Computed values

crystal; symmetry; case; method; remark; V/N [Å³ per atom]; experimental value
rhombohedral ordered Ta0.5Nb0.5C; R3m, no. 160; -; DFT-r2SCAN; -; 11; -
cubic TaNiGa; F-43m, no. 216; +2% biaxial strain in the (001) plane; DFT-PBEsol; -; 16; -
Ga3BN2P2; P3m1; -; MACE-MPA-0 (machine-learned potential); -; 14; -
PtPd; Pmmn; -; DFT-PBEsol; -; 15; -
tetragonal GaAsS4; I-4, no. 82; at 4.5 GPa; DFT-PBEsol; -; 20; -
HgScAu2Si2; P-6m2; -; DFT-HSE06; -; 18; -
hexagonal NbIrCo; P63/mmc, no. 194; at 8 GPa; optB86b-vdW; -; 14; -
monoclinic GaAlBiSb; Cc, no. 9; -; DFT-PBEsol; -; 30; -
monoclinic Mg2TiO4; C2/m, no. 12; -; SevenNet-0 (machine-learned potential); -; 12; -
Na2MnSnS4; I-4; -; DFT-HSE06; doubtful: it relaxed to a cell whose proportions differ from the given one's by over 8%; 26; -
hexagonal LaCd5; P6/mmm, no. 191; -; DFT-PBEsol; -; 23; -
rhombohedral ordered Ga0.4Sc0.4Al0.2N; R3m, no. 160; at 3 GPa; DFT-r2SCAN; -; 10; -
orthorhombic Si5C; Imm2, no. 44; at 1.5 GPa; DFT-PBEsol; -; 16; -
hexagonal LaIrCu; P-6m2, no. 187; -; PET-OMat-S (machine-learned potential); -; 21; -
tetragonal Ir2PtNiAl2; P4mm, no. 99; -; DFT-r2SCAN; -; 13; -
rhombohedral ordered Mg0.2Cd0.4Zn0.4Te; R3m, no. 160; -; DFT-PBEsol; -; 31; -
trigonal ordered MgSe0.5Te0.5; P3m1, no. 156; -; DFT-r2SCAN; -; 30; -
Nb7Ta; I4/mmm; -; GFN1-xTB (tight binding); -; 19; -
tetragonal HfAu4; I4/m, no. 87; -0.5% uniaxial strain along [001]; DFT-PBEsol; -; 17; -
rhombohedral ZnSiAs2; R3m, no. 160; at 4.5 GPa; DFT-HSE06; -; 21; -
tetragonal Ba2TlVO6; I4/m, no. 87; -; SevenNet-0 (machine-learned potential); -; 15; -
orthorhombic Al6ZrSn; Amm2, no. 38; -; GAM; -; 17; -
rhombohedral ordered Mg0.2Hg0.8Se0.2Te0.8; R3m, no. 160; -; DFT-PBEsol; -; 33; -
monoclinic NaAsS2; C2/c, no. 15; -; PET-MAD-S 1.6 (machine-learned potential); -; 23; NaAsS2 (P21/c): volume = 23.13 Å³/atom (diffraction)